DFT results

LDA run on RbVCl3 [#194] (remark: not the ground state) finished: max. atomic spin moment ms = 2.015 Bohr magnetons; vs measured: ordered moment 2.31 μB (for V, neutron diffraction)
r²SCAN run on Ti3AlCo4 [Im-3m] finished: magnetization M = 0.36 Bohr magnetons per atom
optB88-vdW run on BaRh3B2 [#191], (0001)-plane biaxial strain: -1% finished: mean atomic volume = 14.1 Å3/atom
OFR2 run on InAuSn [#216] finished: mean atomic volume = 23.9 Å3/atom
HSE run on LiNbO3-type ZnPbO3 [R3c] finished: enthalpy of formation = -1.04 eV/atom
HSEsol run on BaIn2H2 [#164] finished: stiffness matrix element C33 = 46.84 GPa, stiffness matrix element C44 = 35.42 GPa, Poisson's ratio (Hill) = 0.162, polycrystalline longitudinal sound velocity = 3.765 km s⁻¹, transverse elastic wave velocity in the polycrystal = 2.391 km s⁻¹, ΘD (elastic) = 287.1 K
HSEsol run on hexagonal diamond Si [P63/mmc] finished: calculated band-gap energy = 0.91 eV; vs measured: band gap 1.2 eV (4-layer polytype, optical transmission)
SCAN+rVV10 run on Dy2CuAu [#225] finished: magnetization M = 2.43 Bohr magnetons per atom
HSE run on BaSiP2O8 [C2/m], at 6 GPa finished: calculated band-gap energy = 7.72 eV
GGA-PBEsol run on WO3 [#113], (001)-plane biaxial strain: +0.75% finished: ε⊥ (normal to the (001) plane) = -1.070 %
LDA run on MgTe [#166], (0001)-plane biaxial strain: +1%, cell clamped out of plane finished: calculated minimum direct band gap = 1.883 eV; vs measured: unstrained MgTe (zincblende, F-43m): band gap 3.4 eV (direct, low temperature)
HSE run on ordered Cs1.5Rb0.5Se [#115], lattice parameters set to Cs3RbTe2 values finished: calculated minimum direct band gap = 2.266 eV